C4H12ORe (C2/c): calculated and measured properties

Volume: calculated: r²SCAN+rVV10 8.59 Å³/atom | measured: 9.17 Å³/atom (150 K, diffraction)